DFT results

According to r2SCAN, a neutral He interstitial in ScHfIrCo (space group F-43m) (32-atom cell) has a largest shift of a host atom of 0.477 Å.

According to PBEsol, a neutral O vacancy (site 2 of 3) in Li2MnTeO6 (space group C2) (30-atom cell, from the pure elements) has a defect formation energy of 2.41 eV.

At the r2SCAN+rVV10 level, the (010) facet of double perovskite Ca2CoTeO6 (slab thickness = 11.2 Å) shows an ionization potential of 5.54 eV.

At the LDA level, a neutral Zn-on-Al antisite (next to 6 Al and 6 Zn) in Zn2Al3 (space group P-3m1) (35-atom cell, Al-rich) (remark: doubtful: it includes the strain energy of another functional's geometry) shows a defect formation energy of -0.02 eV.

At the HSE06 level, a Mn_{Ir} center in Mg4IrPtSn2 (space group P-6m2) (substitution level 1/4) (remark: doubtful: it includes the strain energy of another functional's geometry) shows a substitution energy of 2.92 eV.

At the r2SCAN+SOC level, a H_{i}⁰ center in VIr6Rh (space group P4/mmm) (periodic cell with 32 atoms) shows a density of states within about 0.4 eV of the Fermi level of 0.850 states/eV per atom.

According to r2SCAN, a Cl_{Se} center (6-fold site) in BaCu4Se3 (space group Cmcm) (substitution level 1/12) has a mean distance from the doped site to its 6 nearest neighbours of 3.021 Å and a change in volume per atom of 3.543 %.

According to HSE06, YIr3 (space group C2/m) (remark: doubtful: it includes the strain energy of another functional's geometry) has an energy of formation of -0.65 eV per atom.

At the PBEsol level, a Cd_{Al} center in Heusler ScAu2Al (substitution level 1/8) shows a substitution energy of 0.38 eV.

According to r2SCAN, Ti4MoBi (space group C2/m) has a density of states within about 0.2 eV of the Fermi level of 0.589 states/eV per atom.

At the PBE0 level, a Rb_{Sr} center in Ba2SrTeO6 (space group R-3) (substitution level 1/4) shows a calculated widest gap near the Fermi level of 4.754 eV, a net spin moment of the cell of 1 μB and a largest spin moment on one atom of 0.084 μB.

At the TM level, a Se_{N} center in AgCNS (space group Pnnm) (substitution level 1/8) shows a calculated widest gap near the Fermi level of 1.011 eV and a calculated gap between filled and empty levels of 1.011 eV. Measurements on AgCNS (C2/c) find a band gap of 3.4 eV (powder, nanostructure, diffuse reflectance).

At the r2SCAN level, a Cr_{i}⁰ center in AgCrTiS4 (space group P2/m) (periodic cell with 28 atoms) (remark: doubtful: the moment doesn't fit the electron count, so bands are partly filled on this k-mesh) shows a net spin moment of the cell of 16.3 μB and a largest spin moment on one atom of 3.822 μB.

At the PBEsol level, the (100) facet of Zr3Ta2C5 (space group C2/m) (slab thickness = 18.7 Å) shows a work function of 4.59 eV.

At the PBEsol level, Pt2Ni2Cu5Al (space group C2) shows a volume of 12.2 Å³ per atom.

According to PET-OMAD-S (machine-learned potential), Bi substituting for As in Mg2Si2P3As (space group C2) (1 in 8) has a substitution energy of 1.30 eV.

According to PET-MAD-S 1.6 (machine-learned potential), a Sn_{Ge} center in Hf3Ta2Ge3 (space group P63/mcm) (substitution level 1/12) has a substitution energy of 1.18 eV.

At the r2SCAN level, the (110) facet of YScIrZn (space group F-43m) (slab thickness = 4.7 Å) shows a work function of 3.11 eV.

At the AM05 level, the (110) facet of BaZn2 (space group Imma) (slab thickness = 6.3 Å) shows a work function of 1.25 eV.

According to PET-MAD-S 1.6 (machine-learned potential), the (0001) facet of Ir7Rh2 (space group P-31m) (slab thickness = 13.2 Å) has a surface energy of 2.52 J/m².

According to r2SCAN, an Ag_{Cu} center (next to 6 Cu and 6 Ni) in Ru2Ni3Cu2 (space group R3m) (with 12.5% silver) has a density of states within about 0.4 eV of the Fermi level of 0.996 states/eV per atom, a spin polarisation near the Fermi level of -36.52 %, a net spin moment of the cell of 7.779 μB and a largest spin moment on one atom of 0.737 μB.

At the PET-OMAD-S (machine-learned potential) level, the (0001) facet of Mg2Ga (space group P63/mmc) (slab thickness = 7.2 Å) shows a surface energy of 0.56 J/m².

According to MS1, a Tl_{i}⁰ center in Tl3SCl (space group C2/m) (30-atom supercell, referenced to the pure elements) (remark: doubtful: it includes the strain energy of another functional's geometry) has a defect formation energy of 1.12 eV.

At the r2SCAN level, Hf3TiCr2Si4 (space group Amm2) shows an energy of formation of -0.60 eV per atom.

At the PET-OMat-S (machine-learned potential) level, palladium phosphide sulfide (space group P213) (remark: without LO-TO splitting) shows a top optical phonon of 415 cm⁻¹.

According to r2SCAN, vanadium substituting for W in monoclinic tungsten diphosphide (with 8.33% vanadium) has a density of states within about 0.4 eV of the Fermi level of 0.322 states/eV per atom.

According to MS-PBEl, the (10-10) surface of CaSb (space group P63/mmc) (4.1 Å film) has a work function of 2.73 eV.

According to PBEsol, Sc4Mn4Pb3Si (space group I4mm) has a net moment of 0.77 μB per atom.

According to HSE06, the (010) surface of CsLiCd3O4 (space group Cm) (5.6 Å film) has a calculated band gap of 2.18 eV.

According to r2SCAN, PdMoP2 (space group P63/mmc) has a density of states within about 0.4 eV of the Fermi level of 0.311 states/eV per atom.

According to HSE06, the (11-20) surface of NiCu2Al (space group R3m) (7.9 Å film) has a density of states within about 0.2 eV of the Fermi level of 0.307 states/eV per atom.

According to PBEsol, RbCaVCl6 (space group P312) has a largest spin moment on one atom of 1.840 μB.